First-principles data

NbC (niobium carbide) (Fm3̄m), on the lattice of HfC / PET-MAD-S 1.6 (machine-learned potential) / bulk modulus K 237 GPa [observed: NbC (Fm-3m): bulk modulus 281 GPa (powder, synchrotron X-ray diffraction in a diamond anvil cell to 38 GPa)]
Be3MnCoZn3 (P-4m2), +4.5% shear strain between [110] and [001] / DFT-LDA / mean distance to the closest neighbouring atom 2.343 Å / smallest first-neighbour distance of beryllium 2.300 Å / largest Be–ligand distance in the first coordination shell 2.550 Å
TaLa₂AsO₈ (Cm), -3% biaxial strain in the (001) plane, other dimensions held / CHGNet 0.3.0 (machine-learned potential) / E_strain 21.41 meV atom⁻¹ / average in-plane stress (tensile positive) -9.097 GPa
Bi₂SnPb (P3m1), -0.75% biaxial strain in the (0001) plane / DFT (PBE) / cell parameter a 5.023 Å / lattice parameter c 7.024 Å / D_calc 8.050 g/cm³ / mean distance to the closest neighbouring atom 3.152 Å / smallest first-neighbour distance of tin 3.149 Å / largest Sn–ligand distance in the first coordination shell 3.695 Å
In₄NPAs₂ (Pm), -1.2% uniaxial strain along [010] / DFT (PBE) / largest In–ligand distance in the first coordination shell 2.644 Å / average strain perpendicular to the loading direction 0.315 %
HfSi₃C₂Ge₂ (P3m1) / DFT (PBE) / average DOS within approximately ±0.2 eV of the Fermi level 0.325 states/eV per atom
GaCu₂BS₄ (I4̄) / PET-MAD-S 1.6 (machine-learned potential) / bulk modulus K 93 GPa
Ge₄SSe₃ (Pm), +2% biaxial strain in the (001) plane, other dimensions held / GLLB-SC / hole conductivity effective mass (directional harmonic mean) 0.605 m₀
NaCl-type rubidium iodide / PBE0@PBE / calculated minimum direct energy gap 5.516 eV [observed: optical gap 5.7 eV (lowest absorption peak)]
CSi5 (P-6m2), +1% biaxial strain in the (0001) plane / r2SCAN meta-GGA / cell parameter a 3.612 Å / lattice parameter c 18.02 Å / D_calc 2.487 g/cm³ / mean distance to the closest neighbouring atom 2.139 Å / smallest first-neighbour distance of silicon 1.928 Å / largest Si–ligand distance in the first coordination shell 2.355 Å
NiCl₂ (nickel chloride) (P3̄m1), at 3 GPa / SCAN (remark: doubtful: it includes the strain energy of another functional's geometry) / enthalpy with the R3̄m phase taken as zero 4.58 meV atom⁻¹
NbBiPb₂O₆ (P4/mmm) / DFT (PBE) / D_calc 8.694 g/cm³ / mean distance to the closest neighbouring atom 2.243 Å / cell parameter a 4.271 Å / lattice parameter c 8.504 Å / average distance from the Pb site to its 12 nearest neighbors 3.017 Å
WO₃ (tungsten trioxide) (Pm3̄m), -3% uniaxial strain along [110] / DFT (PBE) / lowest zone-center optical phonon frequency (negative if imaginary) -301.6 cm⁻¹
GeSi₃ (R3m) / DFT-LDA / calculated VBM–CBM gap 0.47 eV
Al₂TiLa₃O₉ (Cmmm) / DFT (PBEsol) (remark: doubtful) / maximum spin magnetic moment on a single atom 0.615 μB
Zr₃Si (P4₂/n) / r²SCAN+SOC (remark: doubtful: it includes the strain energy of another functional's geometry) / formation enthalpy -0.61 eV atom⁻¹ [observed: formation enthalpy -52 kcal/mol (single crystal, 298.15 K)]